First-principles data

Task: estimate the DFT (PBE) result for ScGaO₃ (R32) (-2.4% (0001) biaxial strain).
Answer: calculated minimum direct band gap 4.132 eV

Task: estimate the PBE+D3(BJ) result for 6H-zinc(II) sulfide.
Answer: calculated minimum direct band gap 1.991 eV
When ZnS (P63mc) is measured, the band gap is 3.84 eV (6H).

Q: What does HSE06@PBE give for PbGeO₂ (Cm)?
A: The calculated minimum direct band gap is 2.405 eV.

Task: estimate the HSE06@PBE result for SnGeSiO6 (P2).
Answer: calculated minimum direct band gap 4.523 eV

Q: What does HSE06 hybrid DFT give for CuInC₂O₆ (R3̄) (+2.25% (0001) biaxial strain)?
A: The calculated minimum direct band gap is 2.096 eV.

Q: What does HSE06@PBE give for ordered Hf₀.₅Zr₀.₅O₂ (P4̄m2)?
A: The calculated minimum direct band gap is 6.457 eV.

Q: What does DFT (PBEsol) give for ordered Zr₀.₂₅Ti₀.₇₅O₂ (Immm) (+2% (001) biaxial strain)?
A: The calculated minimum direct band gap is 2.032 eV.

Q: What does DFT-LDA give for InGaO₃ (I4/mcm) (pressurized to 7.5 GPa)?
A: The calculated minimum direct band gap is 0.637 eV.
Measurements on InGaO3 (β-Ga2O3 type, C2/m) at ambient pressure find a band gap of 3.3 eV (approximate).

Task: estimate the MS2 result for CdZnSSe (P3m1) (on the lattice of HgZnSSe).
Answer: calculated minimum direct band gap 0.925 eV
Experimentally, Cd0.5Zn0.5S0.5Se0.5 (wurtzite, P63mc) has a band gap of 2.43 eV (film, 300 K, optical transmission).

Task: estimate the PBEsol0 result for Pb2SeTe (R-3m).
Answer: calculated minimum direct band gap 1.530 eV
Measurements on PbSe0.5Te0.5 (alloy, Fm-3m) find a band gap of 0.3 eV (300 K, optical gap).

Task: estimate the HSE06 hybrid DFT result for ordered Si₀.₅Ge₀.₅ (Pm).
Answer: calculated minimum direct band gap 1.221 eV

Q: What does r²SCAN+rVV10 give for tantalum(V) oxide (Cmmm)?
A: The calculated minimum direct band gap is 3.255 eV.
As measured, Ta2O5 (Amm2) has a band gap of 4.0 eV (powder, diffuse reflectance).

Q: What does GW (G0W0 from PBE) give for tetragonal zirconium oxide (+2% biaxial strain in (110), no Poisson relaxation)?
A: The calculated minimum direct band gap is 5.512 eV.
Experiment gives ZrO2 (tetragonal, P42/nmc) a smallest direct gap of 5.87 eV (film, nanostructure, 5 nm layers in Al2O3 nanolaminate, Al2O3 absorption subtracted, optical transmission and reflection).

Q: What does HSE06@PBE give for ordered In₂S₂.₅Se₀.₅ (C2) (pressurized to 2 GPa) (remark: doubtful: the step to a band edge, which was taken from another method's bands, may not hold here)?
A: The calculated minimum direct band gap is 1.101 eV.

Task: estimate the DFT (PBE) result for spinel cadmium indium oxide (Fd3̄m) (+2.4% (001) biaxial strain).
Answer: calculated minimum direct band gap 0.838 eV

Task: estimate the DFT-LDA result for ScGaAl2N4 (Cm).
Answer: calculated minimum direct band gap 3.289 eV